Computed values

MS2 gives Ru3HgC (R-3m, No. 166) a largest local magnetic moment (spin contribution) of 0.603 Bohr magnetons.
r2SCAN meta-GGA gives GdPd2P2 (I4/mmm, No. 139) a largest local magnetic moment (spin contribution) of 7.035 Bohr magnetons.
DFT-LDA gives a sheet of Na2ReI6 (R-3, No. 148) (1 ML) a largest local magnetic moment (spin contribution) of 2.078 Bohr magnetons.
DFT (PBEsol) gives BaSrLaRuO6 (R3, No. 146) a largest local magnetic moment (spin contribution) of 1.955 Bohr magnetons and a Ba2LaRuO6–Sr2LaRuO6 mixing energy (R-3 endmembers as reference) of 8.559 meV/atom.
HSEsol predicts that a sheet of TiCl3 has a largest local magnetic moment (spin contribution) of 0.889 Bohr magnetons.
HSE06 hybrid DFT predicts that CdMnCl4 (C2/m, No. 12) has a largest local magnetic moment (spin contribution) of 4.578 Bohr magnetons.
When unstrained NaCrS2 (R-3m) is measured, the ordered moment is 2.48 μB (for Cr, powder neutron diffraction). DFT (PBEsol) gives NaCrS2 (R-3m, No. 166) ((0001) biaxial strain, ε_∥ = -3%) a largest local magnetic moment (spin contribution) of 2.644 Bohr magnetons.
DFT (PBEsol) gives Gd2O2Se (I4/mmm, No. 139) a largest local magnetic moment (spin contribution) of 6.776 Bohr magnetons.
DFT (PBE) gives a sheet of NiPSeS2 (remark: not the ground state) a largest local magnetic moment (spin contribution) of 1.217 Bohr magnetons.
PBE+D4 predicts that a neutral Ga vacancy (V_Ga) in In3GaSe3S (P3m1, No. 156) (calculated in a cell of 32 atoms) has a largest local magnetic moment (spin contribution) of 0.078 Bohr magnetons.
Measurements on K2MnS2 (Ibam) find an ordered moment of 2.279 μB (orthorhombic K2MnS2 type, single crystal, for Mn, 4 K, single-crystal neutron diffraction). mBJ predicts that K2MnS2 (Ibam, No. 72) has a largest local magnetic moment (spin contribution) of 4.411 Bohr magnetons.
DFT (PBEsol) predicts that the (001) surface plane of α-Ti3O5 (slab thickness = 5.0 Å) has a largest local magnetic moment (spin contribution) of 0.000 Bohr magnetons.
r2SCAN+D3(BJ)-ATM gives a neutral Cl vacancy (V_Cl) in ZrPCl (P3m1, No. 156) ((0001)-oriented, in-plane biaxial strain of +2.4%, supercell size 27 atoms) a largest local magnetic moment (spin contribution) of 0.069 Bohr magnetons.
DFT (PBE) predicts that a neutral Na vacancy in NaCuO (I4/mmm) (36-atom cell) has a largest local magnetic moment (spin contribution) of 0.063 Bohr magnetons.
optB86b-vdW+U predicts that K4Mg3NiF12 (Im-3m, No. 229) has a largest local magnetic moment (spin contribution) of 1.842 Bohr magnetons.
DFT (PBE) predicts that a substitutional Hf impurity at the Y site (Hf_Y) (site 3 of 3) in Y3ScO6 (R3, No. 146) (on 1 of 9 sublattice sites) has a largest local magnetic moment (spin contribution) of 0.193 Bohr magnetons.
DFT-LDA predicts that the (110) surface plane of Cs2MoTlF6 (Fm-3m, No. 225) (slab thickness = 13.5 Å) has a largest local magnetic moment (spin contribution) of 2.473 Bohr magnetons.
PBE+U predicts that neutral antisite Co on the Cu sublattice (Co_Cu) in Li4CuCoO4 (P2/m, No. 10) (calculated in a cell of 40 atoms) has a largest local magnetic moment (spin contribution) of 0.933 Bohr magnetons.
In experiments on Mn2V2O7 (alpha, triclinic, P-1), the ordered moment is 5.19 μB (single crystal, for Mn, 4 K, single-crystal neutron diffraction refinement). r2SCAN+rVV10 predicts that β-Mn2V2O7 (C2/m, No. 12) (remark: not the ground state) has a largest local magnetic moment (spin contribution) of 3.942 Bohr magnetons.
In the lab, MnSO4 (Cmcm) shows an ordered moment of 4.8 μB (for Mn, 4.2 K, neutron powder diffraction). PBE+U gives alpha-MnSO4 a largest local magnetic moment (spin contribution) of 4.571 Bohr magnetons.
HSEsol gives Sr2ZrRuO6 (I4/m, No. 87) a largest local magnetic moment (spin contribution) of 1.502 Bohr magnetons.
DFT (PBE) predicts that the (11-20) surface of MgNiO2 (R-3m) (6.0 Å film) has a largest local magnetic moment (spin contribution) of 1.425 Bohr magnetons.
Experimentally, CuCrS2 (R3m) has an ordered moment of 2.37 μB (for Cr, by neutron diffraction). DFT (PBEsol) predicts that CuCrS2 (R3m) has a largest local magnetic moment (spin contribution) of 2.815 Bohr magnetons.
DFT (PBEsol) predicts that a neutral As vacancy (V_As) in AlAs (Pa-3, No. 205) (calculated in a cell of 32 atoms) has a largest local magnetic moment (spin contribution) of 0.049 Bohr magnetons.